DFT results

Sc2HfVO in P4/mmm
functional: DFT (PBEsol)
remark: not the ground state
net moment: 0.23 μB/atom

Cs2MgSnTe4 in I-42m
functional: r2SCAN meta-GGA
lowest optical phonon at the zone centre (negative if imaginary): 41.94 cm⁻¹
mean electronic relative permittivity: 5.404
long-wavelength refractive index (mean over directions): 2.325

InGa2BAs4 in R3m
functional: r2SCAN-L
density of states within about 0.2 eV of the Fermi level: 0.034 states/eV per atom

InGa5B2Sb8 in R3m, -2% uniaxial strain along [11-20]
functional: MACE-MPA-0+D3(BJ) (machine-learned potential)
lowest optical phonon at the zone centre (negative if imaginary): 20.16 cm⁻¹

CuSn2Sb in R3m, on the lattice of AuSn2Sb
functional: r2SCAN+SOC
density of states within about 0.2 eV of the Fermi level: 0.523 states/eV per atom
mean Fermi velocity: 6.748 10⁵ m/s

BaPdZn2Al in Imm2, at 2 GPa
functional: r2SCAN meta-GGA
volume: 21.2 Å³/atom

Ta2V3W in R-3m
functional: r2SCAN meta-GGA
resistivity from phonons at 300 K (in the basal plane): 14.53 μΩ cm
resistivity from phonons at 300 K (along c): 11.18 μΩ cm
electron-phonon coupling constant λ: 0.125
electrons' mean free path at 300 K: 20.52 nm

Na2HgSe2 in I4/mmm, +0.8% biaxial strain in the (001) plane
functional: HSE06 hybrid DFT
calculated band gap: 2.00 eV

CaMgInZn3 in I4/mmm
functional: rMS-RPBEl
volume: 20.9 Å³/atom

rhombohedral β-CuCNS
functional: PET-OMAD-S (machine-learned potential)
remark: without LO-TO splitting
top optical phonon: 2179 cm-1
observed: highest zone-centre phonon = 2173 cm⁻¹ (3-layer polytype, powder, Raman)

Ti2Se in P63/mmc
functional: MACE-MPA-0 (machine-learned potential)
volume: 17.9 Å³/atom
observed: Ti2Se (Pnnm): volume = 16.46 Å³/atom (diffraction)

Y2InGaSe in Cm
functional: r2SCAN meta-GGA
density of states within about 0.4 eV of the Fermi level: 0.207 states/eV per atom
highest zone-centre vibration of the computed cell: 234.5 cm⁻¹

BaSr5O2S4 in Cm
functional: HSE06 hybrid DFT
mean distance from Ba to its 6 nearest neighbours: 2.957 Å
mean distance from Sr to its 6 nearest neighbours: 2.904 Å

CdZn2Se3 in P3m1, at 1.5 GPa
functional: PET-OMAD-S (machine-learned potential)
remark: without LO-TO splitting
top optical phonon: 233 cm-1

BaCe2Se3 in P-3m1
functional: DFT (PBEsol)
volume: 27.9 Å³/atom

Ir4Ru in I4/m
functional: r2SCAN meta-GGA
calculated band gap: 0.00 eV

MgSnCl6 in R-3
functional: DFT-LDA
mean electronic relative permittivity: 3.870
long-wavelength refractive index (mean over directions): 1.967

PbZn3Se2Te2 in Cm, on the lattice of CdZn3Se2Te2
functional: r2SCAN meta-GGA
calculated smallest direct gap: 1.354 eV

MgTaIr2 in Pmmm
functional: DFT (PBEsol)
volume: 15.3 Å³/atom

HgCd5S4Te2 in R3
functional: DFT (PBEsol)
shear modulus (Hill average): 15.23 GPa
Young's modulus (Hill average): 41.54 GPa
elastic constant C11: 72.54 GPa
elastic constant C12: 42.51 GPa
elastic constant C13: 36.51 GPa

BaAuGaGe2 in I-4m2
functional: r2SCAN+SOC
volume: 22.7 Å³/atom

H6O2ICl in R3m, -2% biaxial strain in the (0001) plane
functional: r2SCAN+D3(BJ)
remark: without LO-TO splitting
top optical phonon: 3028 cm-1

TiNbSnC in P63mc, on the lattice of TiNbGaC
functional: DFT (PBEsol)
resistivity from phonons at 300 K (in the basal plane): 12.42 μΩ cm
resistivity from phonons at 300 K (along c): 36.11 μΩ cm
electron-phonon coupling constant λ: 0.366
electrons' mean free path at 300 K: 8.925 nm

PtAl3 in P-3m1
functional: DFT (PBEsol)
volume: 15.6 Å³/atom

PbLaKSeTe2 in Cmcm
functional: WC
hole mass (harmonic mean over directions): 0.608 m_e

Be2Zn3CdSe2Te4 in C2, +2% uniaxial strain along [100]
functional: HSE06 hybrid DFT
remark: without LO-TO splitting
top optical phonon: 461 cm-1

t-hafnia, at 2.5 GPa
functional: r2SCAN meta-GGA
lattice constant a: 3.550 Å
lattice constant c: 5.143 Å
density: 10.79 g/cm³
mean distance to the nearest neighbour: 2.050 Å
shortest distance from Hf to its first shell of neighbours: 2.050 Å
longest distance from Hf to its first shell of neighbours: 2.050 Å
observed: HfO2 (tetragonal, P42/nmc) at ambient pressure: density = 10.01 g/cm³ (theoretical density)

Sn2Si2CGe3 in Amm2, at 8 GPa
functional: HSE12
density of states within about 0.2 eV of the Fermi level: 0.059 states/eV per atom

InGa2Al2Sb5 in I-4m2
functional: PET-OMat-S (machine-learned potential)
bulk modulus: 43 GPa

ScPtNiCu in Pmmm
functional: DFT-LDA
calculated band gap: 0.00 eV

Mg2ScNbO6 in C2/m
functional: r2SCAN+D3(BJ)
remark: doubtful
mean electron mass: 0.94 m_e

Ca2O2BrCl in C2/m
functional: rVV10
remark: doubtful
hole mass (harmonic mean over directions): 2.464 m_e